Crystal & Symmetry & Case & experiment & Method & Volume [Å³ per atom] \\
\hline
RhLiTe2 & P-3m1, #164 & - & - & SCAN+rVV10 & 21.2 \\
rocksalt CdO & - & (001) biaxial strain, ε = -1.2% & unstrained CdO (Fm-3m): volume 12.94 Å³/atom (diffraction) & SCAN & 12.8 \\